Simulation summary

According to GGA-PBE, AgCuAu2Sn2 [Immm] (+2% biaxial strain in the (010) plane) has a unit-cell parameter a of 4.108 angstrom, a lattice constant b of 4.161 angstrom, a lattice constant c of 14.12 angstrom, a mass per unit volume of 11.04 g/cm^3, an average nearest-neighbour interatomic distance of 2.815 angstrom and a shortest center-to-vertex distance in the Sn coordination polyhedron of 2.826 angstrom.

According to GGA-PBE, Ta3Nb2VN6 [P-6, No. 174] (+1% uniaxial strain along [0001]) has a unit-cell parameter a of 5.184 angstrom, a lattice constant c of 5.817 angstrom, a mass per unit volume of 10.59 g/cm^3, an average nearest-neighbour interatomic distance of 2.076 angstrom, a shortest center-to-vertex distance in the N coordination polyhedron of 2.034 angstrom and a distance from N to its farthest first-shell neighbor of 2.181 angstrom.

According to PET-MAD-S 1.6 (machine-learned potential), 10H-silicon carbide [P3m1, No. 156] (+2.4% uniaxial strain along [1-100]) has a volume per atom of 11 Å3/atom. Measurements on unstrained SiC (P3m1) find a volume of 10.34 Å³/atom (diffraction).

At the GGA-PBE level, InAlO3 [Cc] (-1.5% uniaxial strain along [010]) shows an energy relative to the unstrained structure of 1.025 meV/atom and a longitudinal stress in uniaxial tension (+) or compression (−) of -1.309 GPa.